Simulation summary

rigid-ion Morse (force field) run on rutile GeO2 (P42/mnm) finished: volume per atom = 9.4 Å³/atom [experimental value: volume 9.26 Å³/atom (diffraction)]
DFT (PBE) run on AlGaSb₂ (Pmc2₁) finished: volume per atom = 30.1 Å³/atom
SevenNet-l3i5 (machine-learned potential) run on TiMo (Pm-3m) finished: volume per atom = 15.9 Å³/atom
PET-OMat-S (machine-learned potential) run on As₂LaLiV (Pmmm), (100) biaxial strain, ε = +1.2% finished: volume per atom = 20.1 Å³/atom
MACE-MPA-0 (machine-learned potential) run on AlGaIn₂Sb₄ (P4̄m2), (001) biaxial strain, ε = -1.2% finished: volume per atom = 32.5 Å³/atom
WC run on ReRhPdSn (F-43m), at 15 GPa finished: volume per atom = 15.0 Å³/atom
PET-OMAD-S (machine-learned potential) run on IrSi₂ (Fm3̄m), [001] axis strained uniaxially by -1.2% finished: volume per atom = 15.2 Å³/atom
DFT (r2SCAN) run on SnTh₂ (I4/mcm) finished: volume per atom = 31.3 Å³/atom
SevenNet-l3i5 (machine-learned potential) run on CsCl-type FLi, under 6 GPa finished: volume per atom = 7.7 Å³/atom [experimental value: FLi (Fm-3m) at ambient pressure: volume 8.17 Å³/atom (diffraction)]
MACE-MPA-0 (machine-learned potential) run on HfSi₄Ti (Amm2) finished: volume per atom = 15.2 Å³/atom
SevenNet-0+D3(BJ) (machine-learned potential) run on N₂OTi₂ (Cmc2₁), (100) biaxial strain, ε = -2% finished: volume per atom = 14.9 Å³/atom
DFT (r2SCAN) run on Ba2RuSnO6 (P4/mmm) (remark: doubtful) finished: volume per atom = 13.5 Å³/atom
PET-OMat-S (machine-learned potential) run on CoSe (P6₃/mmc), under 8 GPa finished: volume per atom = 13.8 Å³/atom [experimental value: CoSe (P63/mmc) at ambient pressure: volume 15.12 Å³/atom (diffraction)]
DFT (PBE) run on C₆Nb₅Zr (R32), under 3 GPa finished: volume per atom = 11.8 Å³/atom
DFT (PBEsol) run on α-IrNa₂O₃, [010] axis strained uniaxially by -2.4% finished: volume per atom = 11.1 Å³/atom
SevenNet-l3i5 (machine-learned potential) run on HfSi₂ (Immm) (remark: doubtful: it relaxed to a cell whose proportions differ from the given one's by over 8%) finished: volume per atom = 15.8 Å³/atom [experimental value: HfSi2 (Cmcm): volume 16.23 Å³/atom (diffraction)]
DFT (PBE) run on GePd₄Si (C2/m) finished: volume per atom = 15.2 Å³/atom
DFT (PBE) run on La₂MoN₂O₂ (P6̄m2), under 2.5 GPa finished: volume per atom = 15.1 Å³/atom
DFT (PBEsol) run on AlInP₂ (P4̄m2), (001) biaxial strain, ε = -1% finished: volume per atom = 22.6 Å³/atom
MACE-MPA-0 (machine-learned potential) run on B₂Fe₂Y (I4/mmm) finished: volume per atom = 12.4 Å³/atom
Vashishta (force field) run on 21R-CSi (R3m), (0001) biaxial strain, ε = +0.8% finished: volume per atom = 10.4 Å³/atom [experimental value: unstrained CSi (P3m1): volume 10.35 Å³/atom (diffraction)]
DFT (PBE) run on cotunnite-type SrH2 (Pnma), -1.2% biaxial strain in the (001) plane finished: volume per atom = 14.7 Å³/atom [experimental value: unstrained SrH2 (Pnma): volume 14.93 Å³/atom (293 K, diffraction)]
MACE-MPA-0 (machine-learned potential) run on SiTi (Cmmm), (010) biaxial strain, ε = +0.5% finished: volume per atom = 14.4 Å³/atom
GFN1-xTB (tight binding) run on Ge3Si13 (Cm), -0.8% biaxial strain in the (001) plane finished: volume per atom = 22.2 Å³/atom
optB86b-vdW run on Ge₂TiZr (P2/m) finished: volume per atom = 17.7 Å³/atom
DFT (PBEsol) run on NbTiO4 (I-4m2) finished: volume per atom = 12.1 Å³/atom
PET-OMAD-S (machine-learned potential) run on CuN₂RbTi (P4̄m2), [001] axis strained uniaxially by +0.75% finished: volume per atom = 16.4 Å³/atom
DFT (PBE) run on tetragonal Bi₄O₁₂Ti₃, starting from the I4/mmm structure finished: volume per atom = 12.9 Å³/atom [experimental value: Bi4O12Ti3 (Fmmm): volume 12.97 Å³/atom (diffraction)]
PBE+U run on Ba6V5PtO18 (P1) finished: volume per atom = 13.5 Å³/atom
PET-OMat-S (machine-learned potential) run on AuLaSb₂ (P4/nmm) finished: volume per atom = 26.5 Å³/atom [experimental value: volume 25.66 Å³/atom (diffraction)]
DFT (LDA) run on wurtzite CdSe (P63mc) finished: volume per atom = 27.5 Å³/atom [experimental value: volume 28.05 Å³/atom (diffraction)]
DFT (r2SCAN) run on Al₆TaTi (Cmmm) finished: volume per atom = 15.6 Å³/atom